Simulation summary

Pb3Bi2Te6 (R-3m, #166) was studied in DFT (r2SCAN), where its electronic permittivity equals 24.19.

Within hybrid DFT (HSE06), LiAgTiO3 (R3c, #161) is found to have an electronic permittivity of 4.54, a lowest optical vibration at Γ of -83 cm⁻¹ and a highest vibration at Γ, with the longitudinal shift of 805 cm⁻¹.

CaScB3O7 (P21) was studied in DFT (r2SCAN), where its electronic permittivity equals 3.47, its lowest optical vibration at Γ equals 153 cm⁻¹ and its highest vibration at Γ, with the longitudinal shift equals 1333 cm⁻¹.

Cs12Li5AuTa6O24 (Cm, #8) was studied in r2SCANh, where its electronic permittivity equals 2.81, its lowest optical vibration at Γ equals -39 cm⁻¹ and its highest vibration at Γ, with the longitudinal shift equals 897 cm⁻¹.

Within DFT (r2SCAN), ZrMoO5 (P4/nmm, #129) is found to have an electronic permittivity of 3.99.

MgZn2BeO4 (I-42m, #121) was studied in DFT (r2SCAN), where its electronic permittivity equals 3.50, its lowest optical vibration at Γ equals 171 cm⁻¹, its highest vibration at Γ, with the longitudinal shift equals 805 cm⁻¹ and its mean frequency of the polar vibrations equals 411 cm⁻¹.

DyScS3 (Pnma, #62) was studied in r2SCANh, where its electronic permittivity equals 6.79, its lowest optical vibration at Γ equals 27 cm⁻¹ and its highest vibration at Γ, with the longitudinal shift equals 409 cm⁻¹.

TiSnO4 (Cmmm) was studied in DFT (r2SCAN), where its electronic permittivity equals 5.24, its lowest optical vibration at Γ equals -113 cm⁻¹ and its highest vibration at Γ, with the longitudinal shift equals 802 cm⁻¹.

Within DFT (r2SCAN), Na4Li(CN2)2(N3) (I4/mmm, #139) is found to have an electronic permittivity of 2.78, a lowest optical vibration of 106 cm⁻¹, a highest vibration at Γ, with the longitudinal shift of 2209 cm⁻¹ and a polar coupling factor 1/ε∞ − 1/ε0 of 0.265.

Within DFT (r2SCAN), Sc6WO12 (R-3, #148) is found to have an electronic permittivity of 4.82, a lowest optical vibration at Γ of 135 cm⁻¹ and a highest vibration at Γ, with the longitudinal shift of 840 cm⁻¹.

Within B3LYP, Ti3SnO8 (C2/m, #12) is found to have an electronic permittivity of 3.99, a lowest optical vibration at Γ of 91 cm⁻¹ and a highest vibration at Γ, with the longitudinal shift of 1001 cm⁻¹.

CuCrS2 (P6_3mc, #186) was studied in HSE06, on the structure from r2SCAN+rVV10, where its electronic permittivity equals 9.83.

Within DFT (r2SCAN), LaGaN2 (I-42d, #122) is found to have an electronic permittivity of 7.44, a lowest optical vibration at Γ of 129 cm⁻¹, a highest vibration at Γ, with the longitudinal shift of 662 cm⁻¹ and a mean frequency of the polar vibrations of 194 cm⁻¹.

NbMn2P12 (C2/c, #15) was studied in PBEsol+U, on the structure from r2SCAN+U, where its electronic permittivity equals 19.87.

Sr4GeSiB4O14 (P-4, #81) was studied in DFT (r2SCAN), where its electronic permittivity equals 3.05, its lowest optical vibration at Γ equals 105 cm⁻¹ and its highest vibration at Γ, with the longitudinal shift equals 1332 cm⁻¹.

ordered Hf0.125Zr0.875O2 (I-4m2, #119) was studied in DFT (r2SCAN), where its electronic permittivity equals 5.03, its lowest optical vibration at Γ equals 91 cm⁻¹, its highest vibration at Γ, with the longitudinal shift equals 742 cm⁻¹ and its mean frequency of the polar vibrations equals 104 cm⁻¹.

Within HSE06, on the structure from r2SCAN+U, cubic SrMnO3 is found to have an electronic permittivity of 7.28. In the lab, it shows an electronic permittivity of 7.6 (cubic perovskite, ceramic, 300 K, infrared reflectivity above the phonon frequencies).

Within r2SCAN0, Lu2Si2O7 (P-31m) is found to have an electronic permittivity of 2.61, a lowest optical vibration at Γ of 33 cm⁻¹ and a highest vibration at Γ, with the longitudinal shift of 1291 cm⁻¹.

Cs3Hf3Ge3TaO16 (R3m, #160) was studied in r2SCANh, where its electronic permittivity equals 2.54, its lowest optical vibration at Γ equals 35 cm⁻¹ and its highest vibration at Γ, with the longitudinal shift equals 893 cm⁻¹.

Within HSEsol, Ba3SrSc2Ta2O12 (Pn-3m) is found to have an electronic permittivity of 4.26, a lowest optical vibration at Γ of 47 cm⁻¹, a highest vibration at Γ, with the longitudinal shift of 860 cm⁻¹, a least principal static permittivity of 45.3 and a mean frequency of the polar vibrations of 101 cm⁻¹.

Within HSE06, on the structure from r2SCAN+U, Na2NiTiO4 (P2/c, #13) is found to have an electronic permittivity of 3.85.

Within HSE06, on the structure from r2SCAN+U, La2Gd2Cu2MnO10 (P21/c) is found to have an electronic permittivity of 5.38.

BeSiP2 (Pna2_1, #33) was studied in DFT (r2SCAN), where its electronic permittivity equals 8.77, its lowest optical vibration at Γ equals 84 cm⁻¹, its highest vibration at Γ, with the longitudinal shift equals 614 cm⁻¹ and its mean frequency of the polar vibrations equals 473 cm⁻¹.

Within DFT (r2SCAN), MgSiN2 (Pna2_1, #33) is found to have an electronic permittivity of 4.06, a lowest optical vibration at Γ of 141 cm⁻¹ and a highest vibration at Γ, with the longitudinal shift of 1046 cm⁻¹.

NbV3O10 (I4/mmm, #139) was studied in DFT (r2SCAN), where its electronic permittivity equals 6.92.

Within r2SCANh, WO3 (P2_1/c, #14) is found to have an electronic permittivity of 4.95, a lowest optical vibration at Γ of 58 cm⁻¹, a highest vibration at Γ, with the longitudinal shift of 1095 cm⁻¹, a static birefringence of 3.99 and a lowest polar vibration of 124 cm⁻¹. In experiments on WO3 (phase not stated), the electronic permittivity is 5 (298 K, evaporated film).

Within HSEsol, Na2TlCl5 (Cmcm, #63) is found to have an electronic permittivity of 2.80, a lowest optical vibration at Γ of 16 cm⁻¹ and a highest vibration at Γ, with the longitudinal shift of 296 cm⁻¹.

BaSrZr2SeS5 (P21/m) was studied in r2SCANh, where its electronic permittivity equals 6.48, its lowest optical vibration at Γ equals 50 cm⁻¹ and its highest vibration at Γ, with the longitudinal shift equals 376 cm⁻¹.

AlSnF5 (P2_12_12_1, #19) was studied in DFT (r2SCAN), where its electronic permittivity equals 2.56, its lowest optical vibration at Γ equals 31 cm⁻¹ and its highest vibration at Γ, with the longitudinal shift equals 724 cm⁻¹.

Zn8(NH2)8ClF7 (P1, #1) was studied in DFT (r2SCAN), where its electronic permittivity equals 2.36, its lowest optical vibration at Γ equals 38 cm⁻¹, its highest vibration at Γ, with the longitudinal shift equals 3537 cm⁻¹ and its mean frequency of the polar vibrations equals 151 cm⁻¹.

Within DFT (r2SCAN), HfO2 (P4_2/nmc, #137) is found to have an electronic permittivity of 4.73, a lowest optical vibration at Γ of 60 cm⁻¹, a highest vibration at Γ, with the longitudinal shift of 724 cm⁻¹ and a mean frequency of the polar vibrations of 62 cm⁻¹. Measurements on HfO2 (phase not stated) find an electronic permittivity of 4 (refractive index squared).

Within hybrid DFT (HSE06), NaAu (Fm-3m, #225) is found to have an electronic permittivity of 7.72, a lowest optical vibration at Γ of 136 cm⁻¹ and a highest vibration at Γ, with the longitudinal shift of 165 cm⁻¹.